Within PBE, TaNbVN3 (P-6m2, No. 187) (ordering with P-6m2 symmetry, 14% of pairs unlike) is found to have a mass per unit volume of 9.914 g/cm3, a mean nearest-neighbour distance of 2.169 Å, a lattice constant a of 2.901 Å and a c-axis length of 16.86 Å.
PbHgSe2 (R-3m, No. 166) was studied in r2SCAN, where its mass per unit volume equals 8.877 g/cm3, its mean nearest-neighbour distance equals 2.945 Å, its lattice constant a equals 4.239 Å, its c-axis length equals 20.41 Å and its average of the 6 shortest interatomic distances from the Se site equals 2.982 Å.
Ti2MoRu (P4/mmm, No. 123) was studied in PBEsol, where its mass per unit volume equals 8.284 g/cm3, its mean nearest-neighbour distance equals 2.661 Å, its lattice constant a equals 3.069 Å, its c-axis length equals 6.231 Å and its average of the 8 shortest interatomic distances from the Ru site equals 2.651 Å.
Within PBE, Ti2N2O (Cmc21, No. 36) is found to have a mass per unit volume of 2.780 g/cm3, a lattice constant a of 10.09 Å, a b of 6.052 Å, a c-axis length of 5.466 Å and an average of the 4 shortest interatomic distances from the Ti site of 1.895 Å.
Experiment gives CuCr2O4 (Fd-3m) a = 8.35 Å (spinel). Experiment gives CuCr2O4 (phase not stated) a density of 5.4 g/cm³ (tetragonal). CuCr2O4 (Fd-3m) was studied in PBEsol, where its mass per unit volume equals 5.476 g/cm3, its mean nearest-neighbour distance equals 1.961 Å, its lattice constant a equals 8.251 Å and its average of the 4 shortest interatomic distances from the Cu site equals 1.978 Å.
Experimentally, ZnAl2O4 (Fd-3m) has a density of 4.58 g/cm³ (spinel, specific gravity) and a = 8.08 Å (spinel). zinc aluminate spinel (Fd-3m, No. 227) was studied in PBEsol, where its mass per unit volume equals 4.587 g/cm3, its mean nearest-neighbour distance equals 1.922 Å, its lattice constant a equals 8.098 Å and its average of the 6 shortest interatomic distances from the Al site equals 1.917 Å.
Within PBE, TlAu3O2 (P-3m1, No. 164) is found to have a mass per unit volume of 10.15 g/cm3, a mean nearest-neighbour distance of 2.312 Å, a lattice constant a of 6.208 Å, a c-axis length of 4.054 Å and an average of the 18 shortest interatomic distances from the Tl site of 3.718 Å.
CoFePt6 (I4/mmm, No. 139) was studied in PBEsol, where its mass per unit volume equals 18.83 g/cm3, its mean nearest-neighbour distance equals 2.712 Å, its lattice constant a equals 5.448 Å, its c-axis length equals 7.636 Å and its average of the 12 shortest interatomic distances from the Co site equals 2.716 Å.
Zr3SnS8 (Imm2, No. 44) was studied in PBE+D3(BJ), where its mass per unit volume equals 4.122 g/cm3, its mean nearest-neighbour distance equals 2.549 Å, its lattice constant a equals 3.569 Å, its b equals 23.94 Å, its c-axis length equals 6.117 Å and its average of the 6 shortest interatomic distances from the Zr site equals 2.582 Å.
SnWS2Se2 (P3m1, No. 156) was studied in rev-vdW-DF2, where its mass per unit volume equals 6.605 g/cm3, its mean nearest-neighbour distance equals 2.552 Å, its lattice constant a equals 3.550 Å, its c-axis length equals 12.09 Å and its average of the 6 shortest interatomic distances from the W site equals 2.532 Å.
Within LDA, ordered Nb0.5Ta0.5Co3 (P4/mmm, No. 123) is found to have a mass per unit volume of 11.57 g/cm3, a mean nearest-neighbour distance of 2.514 Å, a lattice constant a of 3.558 Å, a c-axis length of 7.115 Å and an average of the 12 shortest interatomic distances from the Nb site of 2.514 Å.
Within rev-vdW-DF2, NbReSSe3 (P3m1, No. 156) is found to have a mass per unit volume of 7.458 g/cm3, a mean nearest-neighbour distance of 2.522 Å, a lattice constant a of 3.378 Å, a c-axis length of 12.35 Å and an average of the 6 shortest interatomic distances from the Re site of 2.475 Å.
NbTaCSi (R3m, No. 160) was studied in PBE, where its mass per unit volume equals 9.164 g/cm3, its mean nearest-neighbour distance equals 2.326 Å, its lattice constant a equals 3.163 Å, its c-axis length equals 19.70 Å and its average of the 3 shortest interatomic distances from the Nb site equals 2.187 Å.
When SiSe2 (Ibam) is measured, the density is 3.65 g/cm³. Within PBE, SiSe2 (I-42d) is found to have a mass per unit volume of 3.744 g/cm3, a mean nearest-neighbour distance of 2.314 Å, a lattice constant a of 5.984 Å, a c-axis length of 9.216 Å and an average of the 4 shortest interatomic distances from the Si site of 2.314 Å.
In the lab, GeSe (Pnma) shows a density of 5.6 g/cm³ and a = 10.833, b = 3.836, c = 4.395 Å (orthorhombic alpha-GeSe, single crystal, 250.7 K, Pnma setting, single-crystal XRD, on the paper's own axes). Within rev-vdW-DF2, alpha-GeSe (Pnma) is found to have a mass per unit volume of 5.328 g/cm3, a mean nearest-neighbour distance of 2.575 Å, a lattice constant a of 11.13 Å, a b of 3.905 Å, a c-axis length of 4.350 Å and a smallest separation between any germanium atom and another atom of 2.575 Å.
Within PBEsol, L12 Pt3Zn (Pm-3m) (+1% uniaxial strain along [001]) is found to have a mass per unit volume of 18.54 g/cm3, a mean nearest-neighbour distance of 2.729 Å, a shortest Pt nearest-neighbour distance of 2.729 Å, a longest Pt–X distance (X = first-shell neighbor) of 2.748 Å and an average strain perpendicular to the loading direction of -0.399 %.
Experimentally, Mo (bcc, Im-3m) has a density of 10.2 g/cm³ (298 K). molybdenum (P63/mmc, No. 194) was studied in PBE, where its mass per unit volume equals 9.910 g/cm3, its mean nearest-neighbour distance equals 2.756 Å, its lattice constant a equals 2.756 Å, its c-axis length equals 4.889 Å and its smallest separation between any molybdenum atom and another atom equals 2.756 Å.
CuPt-ordered InGaSb2 (R3m) was studied in PBE, where its mass per unit volume equals 5.341 g/cm3, its mean nearest-neighbour distance equals 2.741 Å, its lattice constant a equals 4.546 Å, its c-axis length equals 22.30 Å and its smallest separation between any gallium atom and another atom equals 2.692 Å.
In experiments on Pd4Se (P-421c), the density is 10.74 g/cm³ (pycnometry) and a = 5.23, c = 5.643 Å. Within r2SCAN, Pd4Se (P-421c, No. 114) is found to have a mass per unit volume of 10.56 g/cm3, a mean nearest-neighbour distance of 2.471 Å, a lattice constant a of 5.276 Å, a c-axis length of 5.701 Å and an average of the 8 shortest interatomic distances from the Se site of 2.492 Å.
PbAl2ZrO6 (R32) was studied in PBE, where its mass per unit volume equals 6.912 g/cm3, its mean nearest-neighbour distance equals 1.991 Å, its lattice constant a equals 5.344 Å, its c-axis length equals 13.06 Å and its average of the 3 shortest interatomic distances from the Zr site equals 2.074 Å.
Within rev-vdW-DF2, SnSiCrO6 (R3, No. 146) is found to have a mass per unit volume of 5.121 g/cm3, a mean nearest-neighbour distance of 1.841 Å, a lattice constant a of 5.013 Å, a c-axis length of 13.17 Å and an average of the 6 shortest interatomic distances from the Cr site of 1.937 Å.
Within r2SCAN, BiSbTe4 (C2/m, No. 12) is found to have a mass per unit volume of 7.045 g/cm3, a mean nearest-neighbour distance of 3.100 Å, a lattice constant a of 7.136 Å, a b of 4.599 Å, a c-axis length of 12.09 Å and a ∠(a, c) of the conventional cell of 90.58 deg.
KLuSeTe (Pmm2, No. 25) was studied in PBE, where its mass per unit volume equals 4.100 g/cm3, its mean nearest-neighbour distance equals 2.890 Å, its lattice constant a equals 4.488 Å, its b equals 4.737 Å, its c-axis length equals 8.012 Å and its average of the 4 shortest interatomic distances from the K site equals 3.342 Å.
WTeO6 (Pmma, No. 51) was studied in rev-vdW-DF2, where its mass per unit volume equals 6.864 g/cm3, its mean nearest-neighbour distance equals 1.861 Å, its lattice constant a equals 3.840 Å, its b equals 3.792 Å, its c-axis length equals 13.54 Å and its average of the 5 shortest interatomic distances from the Te site equals 1.951 Å.